Calculations on In3Al3N4Sb2 in P3m1 with PBE+D3 yield a DOS near EF (about ±0.4 eV) of 0.204 states/eV per atom. When unstrained Ag5Zn8 (gamma-brass type, I-43m) is measured, a = 9.327 Å. With DFT (PBEsol), we obtain for gamma-Ag5Zn8 (-3% uniaxial strain along [111]) an a-axis length of 9.201 Å, a mass density of 9.070 g/cc, an average nearest-neighbor distance of 2.604 Å, a shortest Zn nearest-neighbour distance of 2.542 Å, a longest Zn bond length in the first coordination shell of 2.946 Å and an avg. transverse strain εT of 1.049 %. With MACE-MPA-0 (machine-learned potential), we obtain for tetragonal Sr2TiRuS6 in I4/m, tetragonal a bulk modulus B0 of 83 GPa. Calculations on Pb2SiSe4 in P21/c (+3% uniaxial strain along [001], other dimensions held) with DFT (r2SCAN) yield an E(ε) − E(0) of 2.366 meV/atom and a tension-positive uniaxial stress of 0.841 GPa. Calculations on monoclinic ordered Hf0.25Zr0.75O2 in C2/m, monoclinic (at 16 GPa) with DFT-LDA (remark: doubtful) yield a directionally averaged hole effective mass (harmonic mean) of 0.695 m₀. Calculations on cubic RePdAgIn in F-43m, cubic (on the lattice of MnPdAgIn) with DFT (r2SCAN) yield a magnetic moment per atom of 0.7 μ_B/atom. Calculations on trigonal ordered MoSe0.5S1.5 in P3m1, trigonal (+0.8% biaxial strain in the (0001) plane) with rev-vdW-DF2 yield an electron band mass of 0.65 m₀. In experiments on MnP (Pnma), the band gap is 0 eV (a metal, no gap). Calculations on hexagonal MnP (manganese phosphide) in P6_3/mmc, hexagonal with rSCAN (remark: not the ground state) yield a calculated band-gap energy of 0.0 eV.